| Formula | Symmetry | Case | Method | Remark | Result | experiment |
|---|---|---|---|---|---|---|
| monoclinic Cd₃I₃Sb | Pm | - | MACE-MPA-0 (machine-learned potential) | - | formation energy from the elements -0.52 eV atom⁻¹ | - |
| wurtz-kesterite Li₂S₄SnZn | - | - | HSE06@PBE | - | calculated energy gap 3.33 eV | band gap = 2.87 eV (powder, diffuse reflectance) |
| monoclinic AuNiPd₄Sn₄ | Pm | - | MACE-MPA-0 (machine-learned potential) | - | formation energy from the elements -0.37 eV atom⁻¹ | - |
| triclinic GeHg₃O₄ | P1 | (100)-plane biaxial strain: +1.5% | r²SCAN+D3(BJ) | - | calculated direct band gap 2.528 eV | - |
| baddeleyite-type NOTa | - | external pressure of 10 GPa | DFT-HSE06 | - | cell length a 4.903 Å; cell length b 4.988 Å; c-axis length 5.111 Å; volumetric mass density 11.37 g/cc; average nearest-neighbour interatomic distance 2.005 Å; minimum first-shell distance around Ta 1.992 Å | NOTa (baddeleyite (monoclinic), P21/c): a = 4.967, b = 5.035, c = 5.183 Å (300 K, powder XRD, on the paper's own axes) |
| tetragonal Ag₆GaHg | P4/mmm | - | DFT-PBEsol | without LO-TO splitting | highest phonon wavenumber at q = 0 (without LO–TO splitting) 165 cm⁻¹ | - |
| trigonal Cl₆Mg₂Pb | P3̄1m | strained +3.38% in shear between [11̄00] and [112̄0] | HSE12s | - | calculated energy gap 5.23 eV | - |
| hexagonal Hf₂N₂Se | P6₃/mmc | (0001)-plane biaxial strain: -1.6% | DFT-PBEsol | - | electron band mass 0.40 m_0 | - |